formula, symmetry, experimental value, functional, volume [Å³ per atom]
triclinic Zr3CrMn8, P1, -, r2SCAN meta-GGA, 16
C10H6N12O8, P21/c, -, r2SCAN+rVV10, 10
orthorhombic Mg3RhSn, Cmcm, -, r2SCAN meta-GGA, 19
monoclinic Mn2GeCl6, C2/m, -, r2SCAN+U+rVV10, 24
monoclinic Pd5Sb2Te2, C2/m, -, r2SCAN meta-GGA, 22
orthorhombic WRu2Ir, Ama2, -, r2SCAN meta-GGA, 14
monoclinic Ag2Al, Cm, -, r2SCAN meta-GGA, 17
rhombohedral GdAlCO, R-3m, -, r2SCAN meta-GGA, 14
triclinic Ag2Cr2O7 (silver(I) dichromate), P-1, volume 13.74 Å³/atom (diffraction), r2SCAN meta-GGA, 14
orthorhombic GdY2Mg3ZnGa2, Amm2, -, r2SCAN meta-GGA, 23
La2InTe, Cmcm, -, r2SCAN+rVV10, 33
hexagonal Rb6TcP4, P6_3mc, -, r2SCAN+rVV10, 34
monoclinic YMn3Ge2, C2/m, -, r2SCAN meta-GGA, 17
monoclinic La6SiSb2Te3, C2/m, -, r2SCAN+rVV10, 34
monoclinic Rb2NaUBr6, P2_1/c, -, r2SCAN+U, 36
hexagonal Y4C2TeS, P-6m2, -, r2SCAN meta-GGA, 21